KCuF2 in P4/mmm, #123 by optB88-vdW → average volume per atom 15.4 Å³ per atom
Y3Pd4 in R-3, #148, at 2 gigapascals by DFT (r2SCAN) → average volume per atom 20.2 Å³ per atom
lutetium niobate in P-4m2, #115, same cell size and shape as ScNbO4 by DFT (PBE) → hole effective mass (harmonic mean over directions) 1.335 m0
Sb10Se3 in R-3m, #166 by PBE+D3(BJ) → DOS within ~0.4 eV of E_F 0.185 states/eV per atom
Si2N2O in Cmc21, +2% uniaxial strain along [001] by PET-OMat-S (machine-learned potential) → average volume per atom 12.3 Å³ per atom; vs lab value: unstrained Si2N2O (Cmc21): volume = 11.70 Å³/atom (diffraction)
Mg3HgSeTe3 in R3m, #160 by DFT (PBEsol) → average volume per atom 31.9 Å³ per atom
GaAlAsSb in Pmm2, #25, uniaxial strain ε = -1% along [100] by MACE-MPA-0 (machine-learned potential) → average volume per atom 26.4 Å³ per atom
α′-FeCo by EAM (force field) (remark: without LO-TO splitting) → ω_max(Γ) 289 cm⁻¹
beta-Si3N4 in P63/m by DFT (PBEsol) → lowest zone-centre optic mode frequency (negative when imaginary) 174.4 cm⁻¹
IrAg2CuAl2 in P-4m2, #115, at 8 gigapascals by DFT (PBEsol) → average volume per atom 16.5 Å³ per atom
Sc2In3AlN6 in Pm, #6 by DFT (r2SCAN) → shortest N–neighbor distance in the first coordination shell 2.147 Å, longest N bond length in the first coordination shell 2.382 Å
MgCd2PAs in P3m1, #156 by PBE+D3(BJ) (remark: without LO-TO splitting) → ω_max(Γ) 231 cm⁻¹